| Crystal | Space group | Case | Method | Remark | Result | experimental value |
|---|---|---|---|---|---|---|
| Ru2Sn3 | P-4c2 | - | PBE | doubtful: it includes the strain energy of another functional's geometry | formation enthalpy -0.1 eV per atom | - |
| GaAlCu2O4 | P-3m1, #164 | - | MACE-MPA-0 (machine-learned potential) | - | C44 35.18 GPa; polycrystalline Poisson's ratio ν (Hill average) 0.314; longitudinal wave velocity of the polycrystalline aggregate 6.563 km/s; S-wave velocity of the polycrystalline material 3.418 km/s; Debye temperature derived from elastic moduli 514.1 K | - |
| VLiCsO3 | Cmcm, #63 | - | PBE+U | - | unit-cell parameter a 5.520 Å; cell length b 13.85 Å; unit-cell parameter c 5.463 Å | - |
| Ti2TaHfSi4 | Pmmm, #47 | pressurized to 3 GPa | PBEsol | - | distance from tantalum to the furthest atom in its first coordination sphere 2.847 Å; volume change -1.993 % | - |
| zinc blende ZnS | F-43m, #216 | +1.5% uniaxial strain parallel to [111] | PBE+D3(BJ) | - | energy relative to the unstrained structure 1.625 meV per atom; uniaxial stress (tension positive) 1.782 GPa | - |
| VSrSiO5 | C2/c, #15 | - | r2SCAN | - | net magnetic moment μ 0.1 Bohr magnetons per atom | - |
| Pb4BeS4Se | Cm | - | PET-OMat-S (machine-learned potential) | - | Hill-averaged shear modulus G_H 13.91 GPa; polycrystalline Young's modulus (Hill) 35.20 GPa; polycrystalline Poisson's ratio ν (Hill average) 0.265; longitudinal wave velocity of the polycrystalline aggregate 2.605 km/s; S-wave velocity of the polycrystalline material 1.473 km/s; Debye temperature derived from elastic moduli 162.5 K | - |
| stishovite (SiO2) | P42/mnm | -3.6% uniaxial strain along [110] | LDA | - | atomic volume 7 A^3/atom | unstrained SiO2 (P42/mnm): volume 7.75 Å³/atom (diffraction) |
| Co4HfZrSi4 | Cmmm | +3% biaxial strain in the (001) plane | PBEsol | - | unit-cell parameter a 5.385 Å; cell length b 9.839 Å; unit-cell parameter c 5.146 Å; ρ_calc 7.525 g/cm^3; mean nearest-neighbour distance 2.366 Å; d_min(Co–first shell) 2.247 Å | - |
| MoWO6 | Imma, #74 | - | MACE-MPA-0 (machine-learned potential) | - | atomic volume 15 A^3/atom | - |
| NiO | Fm-3m | +0.75% biaxial strain in the (001) plane | LDA | not the ground state; doubtful | energy relative to the unstrained structure -0.962 meV per atom; mean in-plane normal stress in the tension-positive convention 2.682 GPa | - |
| SnSi2Ge3 | Cc, #9 | biaxially strained by -0.75% in the (001) plane | r2SCAN+rVV10 | - | electron effective mass m* 0.26 m_e | - |